orthorhombic Zn4SeTe3 (Pmm2) by DFT-PBEsol (remark: doubtful) -> static permittivity 12
BaSi6N8 (Imm2) by DFT-PBEsol -> static permittivity 12
Si2N2O (Cmc21) by DFT-PBE -> static permittivity 6; vs experiment: static permittivity 6.17 (dielectric measurement at 1 MHz)
zinc-blende ZnS by DFT-PBEsol -> static permittivity 9; vs experiment: static permittivity 8.6 (β, 300 K)